Simulation summary

- AgInGeS₄ in I-4: DFT (r2SCAN) density ρ 4.24 g/cc, formation energy with respect to competing phases 17 meV per atom, cohesive energy 3.48 eV/atom
- silver beryllium aluminum telluride (AgBeAlTe$_3$) in Cc, monoclinic: hybrid DFT (HSE06) theoretical E$_g$ 2.52 eV
- tantalum niobium silicide (TaNbSi) in P4/mbm, tetragonal, (112) face: DFT (r2SCAN) (remark: on (112), C next to Ta, H to Nb and Ta) adsorption energy ΔE$_{ads}$ of CH$_4$ dissociated into neighboring fragments, calculated with r2SCAN -0.96 eV
- MoSi$_2$N$_4$ in R3m, rhombohedral: G0W0@r2SCAN fast impact-ionisation onset E$_{onset}$ (electrons, G0W0) 6.4 eV, onset of fast hole impact ionization (II) in one-shot GW 6.2 eV, G0W0 quasiparticle lifetime of electrons 15 eV above the conduction band minimum 0.98 fs, theoretical G0W0 band gap used for the impact ionization rates 2.54 eV; vs experiment: MoSi2N4 (P-6m2): band gap = 1.94 eV (film, 2D layer grown by CVD)
- Cr2GeC in Cmcm, (010) surface: DFT (r2SCAN) workfunction 4.89 eV
- Cs$_6$As$_2$Se$_7$ in P2$_1$/m, monoclinic: HSE06+D3 cell volume per atom 37.2 Å^3/atom
- La-Co-Sn compound LaCoSn$_2$ in Cmcm, orthorhombic, (001) face: DFT (r2SCAN) workfunction 4.00 eV
- Fe$_{19}$Ga$_3$GeTe$_4$ in Pmm2, orthorhombic: DFT (r2SCAN) maximum atomic magnetic moment μ$_{max}$ 2.90 μB, saturation magnetization 1.48 T, absolute spin polarisation at the Fermi level 28 %, energy advantage of parallel spin alignment over the best alternative arrangement 53 meV per magnetic atom
- nickel titanium tantalum oxide (Ni$_8$Ti$_7$TaO$_{24}$) in R3, rhombohedral: DFT (r2SCAN) bulk modulus K 198 GPa
- FeOCl-type titanium(III) oxychloride: hybrid DFT (HSE06) theoretical E$_g$ 2.30 eV; vs experiment: band gap = 2.0 eV (orthorhombic FeOCl type, optical spectroscopy)
- YZr2N in Cmmm, (021) surface: DFT (r2SCAN) workfunction 2.97 eV
- TiNbO$_3$(PO$_4$) in P2$_1$, monoclinic: DFT (r2SCAN) E$_f$ -2.83 eV/atom